We ran LDA on a two-dimensional crystal of HfZrS4 (isotropic in-plane strain of +1%) and found that its harmonic average of the effective mass of holes over crystal directions is 0.236 mₑ.
When trisodium yttrium hexafluoride (space group Fm-3m) is calculated with r2SCAN, the atomic volume is 15.9 Å³/atom.
We ran PBEsol on a sheet of GeBiSbTe4 and found that its unit-cell edge length a is 4.219 Å, its average nearest-neighbour interatomic distance is 2.964 Å and its thickness between the outermost atoms is 11.01 Å.
When molybdenum (space group I4/mmm) is calculated with PBE, the N(E) within ~0.4 eV of EF is 0.931 states/eV per atom.
When HfZr3N4 (space group P-3m1) (P-3m1 site ordering, fraction of unlike pairs = 25%) is calculated with LDA (remark: doubtful: it includes the strain energy of another functional's geometry), the formation energy from the elements is -2.38 eV/atom.
We ran r2SCAN on Hg5S4Se (space group I-4m2) and found that its atomic volume is 26.9 Å³/atom.
When octalithium plumbate (space group R-3) is calculated with PBEsol, the atomic volume is 9.2 Å³/atom. Experimentally, it has a volume of 9.24 Å³/atom (diffraction).
We ran r2SCAN on B2 MnZn (space group Pm-3m) (+1.6% biaxial strain in the (001) plane, other dimensions held) and found that its net magnetic moment μ is 0.00 Bohr magnetons per atom.
When W3Mo (space group P-1) is calculated with PW91, the N(E) within ~0.4 eV of EF is 0.533 states/eV per atom and the energy relative to the P2/m ordering is -1.262 meV atom⁻¹.
When Cr4OSe3Cl4 (space group Pmm2) is calculated with rev-vdW-DF2, the largest on-site spin moment is 3.101 μB.
When InGa2AlSe6 (space group R3) is calculated with PBEsol, the formation energy from the elements is -0.51 eV/atom.
We ran WC on CsLaCl4 (space group R-3m) (at p = 3 GPa) and found that its softest optical mode frequency at q = 0 (negative if unstable) is 46.55 1/cm.